Simulation summary

compound  space group  case  method  remark  result  observed
In4Ga3PAs6  R3m  -1% uniaxial strain along [0001]  DFT (PBE)  -  energy relative to the unstrained cell 0.834 meV/atom; uniaxial stress, positive in tension -0.963 GPa  -
β-NaS  -  -3% biaxial strain parallel to (11$\bar{2}$0)  PBE+D3  -  volume 21.1 Å³ per atom  unstrained NaS (R-3m): volume 26.23 Å³/atom (diffraction)
BaCaTi$_2$O$_6$  No. 25  +4.5% uniaxial deformation along [010]  DFT (LDA)  -  theoretical smallest direct gap 2.162 eV  -
Al$_2$O$_2$Se  No. 139  -  DFT (PBEsol)  doubtful: it includes the strain energy of another functional's geometry  formation energy -1.86 eV per atom  -